hexagonal AlBC₂Na₂ (space group No. 187), at p = 6 GPa; DFT (LDA); atomic volume 11 Å³ per atom
cubic HfO₂ (space group No. 225); DFT-PBEsol; atomic volume 11 Å³ per atom [measured: volume 11.15 Å³/atom (diffraction)]
monoclinic ordered Sn₀.₅Si₀.₅O₂ (space group No. 5), (001) plane strained biaxially by -2%; DFT-PBE; atomic volume 18 Å³ per atom
cubic Mn₅O₈Zn (space group No. 216); DFT-PBEsol; atomic volume 10 Å³ per atom
monoclinic MgMnSeTe (space group No. 6), -1% uniaxial strain parallel to [001]; DFT-PBEsol; atomic volume 22 Å³ per atom
monoclinic B₄GaP₅ (space group No. 8); GFN1-xTB (tight binding); atomic volume 14 Å³ per atom
monoclinic NaSb₂Se₄Tl (space group No. 12); DFT-PBEsol; atomic volume 27 Å³ per atom
trigonal Al₃As₂Sb (space group No. 156), (0001) plane strained biaxially by -1%; DFT-r2SCAN; atomic volume 25 Å³ per atom
rhombohedral KNbO3 (space group R3m), +1% uniaxial strain along [0001]; PET-MAD-S 1.6 (machine-learned potential); atomic volume 13 Å³ per atom [measured: unstrained KNbO3 (P4mm): volume 12.98 Å³/atom (diffraction)]
Heusler YAu2In (space group Fm-3m); MACE-MPA-0 (machine-learned potential); atomic volume 22 Å³ per atom [measured: volume 20.58 Å³/atom (diffraction)]
cubic GeTe (space group Fm-3m), +1.5% biaxial strain in the (001) plane; MACE-MPA-0 (machine-learned potential); atomic volume 28 Å³ per atom [measured: unstrained GeTe (Fm-3m): volume 27.27 Å³/atom (diffraction)]
tetragonal CdKSb (space group No. 129), +0.75% uniaxial strain parallel to [110]; DFT-PBEsol; atomic volume 31 Å³ per atom
hexagonal diamond (C), (0001) plane strained biaxially by +0.8%; DFT-r2SCAN; atomic volume 6 Å³ per atom [measured: unstrained C (P63/mmc): volume 5.66 Å³/atom (diffraction)]
rhombohedral ordered Mg₀.₅Zn₀.₅O (space group No. 166); DFT (LDA); atomic volume 9 Å³ per atom
orthorhombic ordered PbS₀.₅Te₀.₅ (space group No. 25), (100) plane strained biaxially by +3%; DFT-PBEsol; atomic volume 32 Å³ per atom
GaP, (001) plane strained biaxially by +2.4%; GFN1-xTB (tight binding); atomic volume 23 Å³ per atom [measured: unstrained GaP (F-43m): volume 20.24 Å³/atom (diffraction)]
orthorhombic Ge₂N₃Na (space group No. 36); MACE-MPA-0 (machine-learned potential); atomic volume 13 Å³ per atom
RbLaTiO4 (space group I4mm), -1.6% biaxial strain in the (100) plane; CHGNet 0.3.0 (machine-learned potential); atomic volume 17 Å³ per atom
normal spinel Mg2SnO4 (space group Fd-3m); DFT-PBEsol; atomic volume 11 Å³ per atom
monoclinic Al₂AsGa₂N₃ (space group No. 6); PET-OMAD-S (machine-learned potential); atomic volume 13 Å³ per atom
B2 HfRu; PET-OMat-S (machine-learned potential); atomic volume 17 Å³ per atom [measured: volume 16.77 Å³/atom (diffraction)]
Si4CGe3 (space group Amm2), -1.6% uniaxial strain along [010]; PBE+D3(BJ); atomic volume 18 Å³ per atom
orthorhombic Co₃FeNi₃Pt (space group No. 25), -1.2% uniaxial strain parallel to [010]; DFT-PBEsol; atomic volume 11 Å³ per atom
tetragonal Ag₂Y (space group No. 139); MACE-MPA-0 (machine-learned potential); atomic volume 22 Å³ per atom